Computed values

formula  space group  case  method  remark  result  experiment
half-Heusler zirconium nickel tin  F-43m  (110) surface plane, spin-restricted  r2SCAN  -  E_surf 2.03 J/m²  -
tetragonal ReSn7Zn8Cu8Ag8Se32  I-4  -  r2SCAN+rVV10  -  incompressibility 63 GPa  -
monoclinic Ni8Gd7SbO16  C2/m  -  HSE06  the magnetic order is undecided  maximum local moment m_max 6.88 μ_B; magnetization 0.93 T; E(lowest non-FM order) − E(FM) -5 meV per magnetic atom  -
orthorhombic Cu4Tm3Si4  Immm  -  r2SCAN  -  ΔEf -0.69 eV per atom  -
SrZn11  I41/amd  -  r2SCAN  -  D_calc 7.00 g/cm^3; formation energy ΔEcp relative to the most competing phases 16 meV atom⁻¹; cohesive energy Ec 1.70 eV per atom; total DOS at the Fermi energy 0.16 per eV per atom  -
orthorhombic Ta2Sn2O7  Cmc21  -  HSE06  -  ΔEf -2.25 eV per atom  -
Sr2Ag2ZrS5  C2/m  -  r2SCAN  -  calculated direct gap Eg^dir 0.90 eV  -
rhombohedral Co15Mn2Tm2  R-3m  (10-11) surface plane  r2SCAN  on (10−11), next to Co, Mn and Tm  dissociative chemisorption energy of N2 with fragments on neighbouring sites at the r²SCAN level -1.37 eV  -
triclinic Mo8Eu4KCs3O32  P1  -  HSE06  -  average volume per atom 17.7 Å³/atom  -
B4 magnesium sulphide  -  -  r2SCAN+rVV10  -  average volume per atom 22.5 Å³/atom  MgS (Fm-3m): volume = 17.61 Å³/atom (diffraction)
tetragonal AlLaCaO4  I4mm  -  HSEsol  -  calculated direct gap Eg^dir 4.88 eV; D_calc 5.45 g/cm^3; formation energy ΔEcp relative to the most competing phases 31 meV atom⁻¹  -
Rh2Bi3  P63/mmc  (10-11) surface  r2SCAN  -  work function 4.30 eV  -
tetragonal TlCo2Th2  P4/mbm  (201) surface plane  RPBE  -  Ead of N using RPBE -1.10 eV  -
trigonal InPt2S3  P-3m1  -  r2SCAN+rVV10  -  D_calc 8.78 g/cm^3; formation energy ΔEcp relative to the most competing phases 83 meV atom⁻¹; cohesive energy Ec 4.52 eV per atom; total DOS at the Fermi energy 0.29 per eV per atom  -
tetragonal In3CuSb2Te2  P-4m2  -  r2SCAN  -  D_calc 5.74 g/cm^3; formation energy ΔEcp relative to the most competing phases 11 meV atom⁻¹; cohesive energy Ec 2.89 eV per atom  -
rhombohedral Ni9ScU2  R3m  -  r2SCAN  -  average energy of a set of vacancies 0.68 eV  -
tetragonal GaFe7  I4/mmm  -  r2SCAN  -  magnetic moment per atom 2.22 μB per atom  -
tetragonal HfLi4S4  I-42m  -  r2SCAN  -  minimum site-exchange energy of two unlike atoms 1.95 eV  -
rhombohedral Zr2PSe2  R-3m  -  r2SCAN+rVV10  -  ΔEf -1.56 eV per atom  -
orthorhombic Al2EuSe4  Cccm  -  r2SCAN  -  incompressibility 35 GPa  -
monoclinic In2Ti5  P21/m  (001) surface plane  r2SCAN  -  E_surf 1.43 J/m²  -
tetragonal ZnCd2MgTe4  I-4  -  r2SCANh  -  average volume per atom 33.1 Å³/atom  -
tetragonal Au2Pd7Ta3  I4/mmm  (114) surface plane  r2SCAN  -  E_surf 2.04 J/m²  -
Sc6IrO12  R-3  (0001) surface  r2SCAN  -  adsorption energy E_ads of H2O on a surface metal or metalloid cation -0.83 eV; adsorption energy E_ads of NH3 on a surface metal or metalloid cation -0.85 eV; E_ads(H2O) − E_ads(NH3) on a metal or metalloid ion 0.02 eV  -